Calculated properties

crystal & symmetry & system & measured & functional & remark & result \\
\hline
CdBeGeO4 & I-4, No. 82 & aluminum-for-beryllium substitution (AlBe), 1 out of 5 & - & GGA-PBEsol & - & theoretical maximum gap around the Fermi energy 2.223 eV; theoretical HOMO-LUMO gap 0.000 eV \\
Mg2CrCo3S8 & R-3m & - & - & r2SCAN+rVV10 & not the ground state & theoretical maximum gap around the Fermi energy 1.024 eV; theoretical HOMO-LUMO gap 1.024 eV \\
CrNaSe2 & P-3m1, No. 164 & neutral vacant selenium site (VSe), 36-site supercell & - & HSE & doubtful & theoretical maximum gap around the Fermi energy 0.518 eV; theoretical HOMO-LUMO gap 0.518 eV \\
pyrochlore calcium pyroniobate & - & silver-for-calcium substitution (AgCa), 1 out of 8 & undoped Ca2Nb2O7 (phase not stated): band gap 4.3 eV (powder) & evGW0@r2SCAN & doubtful & theoretical maximum gap around the Fermi energy 2.175 eV \\
Ga5P3As2 & Imm2, No. 44 & neutral vacant phosphorus site (VP) (site 2 of 2), 50-site supercell & undoped GaAs0.4P0.6 (alloy, F-43m): band gap 2.1 eV (300 K) & AK13 & doubtful & theoretical maximum gap around the Fermi energy 0.764 eV \\
In7P5As2 & I-4m2 & Pb substituting for In (site 2 of 4), 1 in 14 & - & HSE & - & theoretical maximum gap around the Fermi energy 0.454 eV; theoretical HOMO-LUMO gap 0.000 eV \\
SnGe3Si2N8 & C2/m, No. 12 & - & - & B1WC & - & theoretical maximum gap around the Fermi energy 2.995 eV; theoretical HOMO-LUMO gap 2.995 eV \\
BiLiCs2Cl6 & Fm-3m, No. 225 & - & - & r²SCAN & - & theoretical maximum gap around the Fermi energy 4.076 eV; theoretical HOMO-LUMO gap 4.076 eV \\
GeNO2 & Pm, No. 6 & - & - & HSE06+D3(BJ) & - & theoretical maximum gap around the Fermi energy 5.468 eV; theoretical HOMO-LUMO gap 5.468 eV \\
CsAgSe4 & P212121 & neutral Se vacancy (next to 1 Ag and 1 Se), 24-atom cell & undoped CsAgSe4 (P212121): band gap 1.63 eV (optical diffuse reflectance) & DD-RSH-CAM & - & theoretical maximum gap around the Fermi energy 2.171 eV; theoretical HOMO-LUMO gap 2.171 eV \\
NaKGeO3 & Pna21, No. 33 & neutral vacant germanium site (VGe), 48-site supercell & - & PBE0 & doubtful & theoretical maximum gap around the Fermi energy 2.706 eV \\
BiAgF4 & I41md, No. 109 & lead-for-bismuth substitution (PbBi), 1 out of 4 & - & r²SCAN & - & theoretical maximum gap around the Fermi energy 3.307 eV; theoretical HOMO-LUMO gap 0.000 eV \\
ZnWO4 & P2/c & Sn substituting for Zn, 1 in 4 & - & HSE & - & theoretical maximum gap around the Fermi energy 2.187 eV; theoretical HOMO-LUMO gap 2.033 eV \\
In3Sc2Y3N8 & Cm, No. 8 & zirconium-for-scandium substitution (ZrSc) (site 2 of 2), 1 out of 4 & - & vdW-DF3-opt2 & - & theoretical maximum gap around the Fermi energy 0.870 eV; theoretical HOMO-LUMO gap 0.000 eV \\
Ga8TeSe5S2 & P3m1, No. 156 & neutral vacant selenium site (VSe) (site 1 of 5), 48-site supercell & - & SCAN0 & - & theoretical maximum gap around the Fermi energy 1.554 eV; theoretical HOMO-LUMO gap 1.554 eV \\
kesterite-type copper zinc germanium sulfide & - & - & band gap 2.25 eV (single crystal, spectroscopic ellipsometry at room temperature) & Hartree-Fock & - & theoretical maximum gap around the Fermi energy 9.396 eV; theoretical HOMO-LUMO gap 9.396 eV \\